Q: What does DFT-LDA give for cubic aluminum nitride (space group F-43m) (remark: without LO-TO splitting)?
A: The highest optical phonon frequency at Γ is 668 1/cm.
Experiment gives AlN (F-43m) a highest zone-centre phonon of 646 cm⁻¹ (film, infrared spectroscopic ellipsometry).